{"formula": "Sn2GeSiO8", "sg": "P2/m, no. 10", "case": "under biaxial strain of +0.75% in the (001) plane", "xc": "r2SCAN+D3(BJ)", "hole effective mass (harmonic mean over directions) [m₀]": 1.492}
{"formula": "Al3PAs2", "sg": "P3m1, no. 156", "xc": "SevenNet-l3i5 (machine-learned potential)", "volume [Å³ per atom]": 22.5}
{"formula": "AlGaSe3", "sg": "Cm, no. 8", "xc": "MACE-MPA-0 (machine-learned potential)", "lowest zone-center optical phonon frequency (negative if imaginary) [1/cm]": 48.96}
{"formula": "PtS2", "sg": "P-3m1, no. 164", "case": "under biaxial strain of +2% in the (0001) plane", "xc": "PBE+D3(BJ)", "elastic strain energy [meV per atom]": 10.28, "mean in-plane normal stress in the tension-positive convention [GPa]": 4.790}
{"formula": "TlAuSe2", "sg": "I-4m2, no. 119", "xc": "DFT (LDA)", "remark": "doubtful: it relaxed to a cell whose proportions differ from the given one's by over 8%", "lowest zone-center optical phonon frequency (negative if imaginary) [1/cm]": 43.19}
{"formula": "Cd2SeS", "sg": "Pmn21", "case": "+1.5% biaxial strain in the (001) plane", "xc": "revPBE", "volume [Å³ per atom]": 28.5}
{"formula": "WTe2", "case": "isolated sheet", "xc": "MACE-MPA-0 (machine-learned potential)", "lowest zone-center optical phonon frequency (negative if imaginary) [1/cm]": 114.9}
{"formula": "Ge5Si3", "sg": "Amm2, no. 38", "case": "under 5 GPa pressure", "xc": "DFT-PBE", "a-axis lattice constant [Å]": 3.904, "lattice parameter b [Å]": 7.813, "lattice constant c [Å]": 11.04, "mass per unit volume [g/cm^3]": 4.412, "mean nearest-neighbor separation [Å]": 2.369, "average first-shell bond length around the Si site [Å]": 2.366}
{"formula": "Al2InP3", "sg": "P3m1, no. 156", "case": "under biaxial strain of -2.4% in the (0001) plane", "xc": "DFT-PBEsol", "volume [Å³ per atom]": 21.3}
{"formula": "GeSe", "case": "isolated sheet, with the lattice vectors of GeS", "xc": "WC", "remark": "doubtful: the gap is so narrow that the bands may be crossed or inverted", "computed band gap E_g [eV]": 0.09}
{"formula": "ZrHfSe4", "sg": "I-4m2, no. 119", "case": "+1.5% [001] uniaxial strain", "xc": "DFT-PBEsol", "mean transverse strain ε_trans [%]": -0.092}
{"formula": "C3Si7", "sg": "R3m, no. 160", "xc": "PET-MAD-S 1.6 (machine-learned potential)", "remark": "without LO-TO splitting", "highest phonon wavenumber at q = 0 (without LO–TO splitting) [1/cm]": 826}
{"formula": "B3Ta3N8", "sg": "Pm, no. 6", "xc": "PET-OMat-S+D3(BJ) (machine-learned potential)", "lowest zone-center optical phonon frequency (negative if imaginary) [1/cm]": -135.5}
{"formula": "Nb3Ta4C7", "sg": "R-3m, no. 166", "xc": "PET-OMat-S (machine-learned potential)", "elastic constant C44 [GPa]": 205.6, "Voigt-Reuss-Hill Poisson ratio ν_VRH": 0.263, "isotropic aggregate V_P [km/s]": 6.809, "polycrystalline transverse sound velocity [km/s]": 3.861, "Debye characteristic temperature from elastic data [K]": 569.3}
{"formula": "In2PAs", "sg": "R3m, no. 160", "xc": "DFT-PBE", "mass per unit volume [g/cm^3]": 4.976, "mean nearest-neighbor separation [Å]": 2.613, "a-axis lattice constant [Å]": 4.293, "lattice constant c [Å]": 42.08, "average In-site bond length (4 nearest neighbors) [Å]": 2.630}
{"formula": "NiCo2Si6", "sg": "I4/mmm, no. 139", "xc": "LAK", "remark": "doubtful: it includes the strain energy of another functional's geometry", "formation enthalpy [eV/atom]": -0.21}
{"formula": "GaInPSb", "sg": "Pmm2, no. 25", "xc": "SCAN", "remark": "doubtful: it includes the strain energy of another functional's geometry", "formation enthalpy [eV/atom]": -0.19}
{"formula": "Cu2MgSiS4", "sg": "P-3m1", "xc": "MACE-MPA-0 (machine-learned potential)", "formation enthalpy [eV/atom]": -0.38}
{"formula": "LiCsClBr", "sg": "R3m, no. 160", "xc": "WC", "volume [Å³ per atom]": 29.3}
{"formula": "Cr2SbTe", "sg": "P-6m2, no. 187", "xc": "r2SCAN+rVV10", "volume [Å³ per atom]": 22.0}
{"formula": "valentinite (Sb2O3)", "measured": "volume 16.50 Å³/atom (diffraction)", "xc": "PET-OMAD-S+D3(BJ) (machine-learned potential)", "volume [Å³ per atom]": 15.3}
{"formula": "TaNbCSi", "sg": "R3m, no. 160", "xc": "SevenNet-0 (machine-learned potential)", "remark": "without LO-TO splitting", "highest phonon wavenumber at q = 0 (without LO–TO splitting) [1/cm]": 571}
{"formula": "Ta2LiAgO6", "sg": "Cmmm, no. 65", "case": "under 3 GPa pressure", "xc": "PET-OMat-S+D3(BJ) (machine-learned potential)", "volume [Å³ per atom]": 11.7}
{"formula": "MgNaSb", "sg": "P4/nmm, no. 129", "xc": "DFT-PBEsol", "compression modulus [GPa]": 29}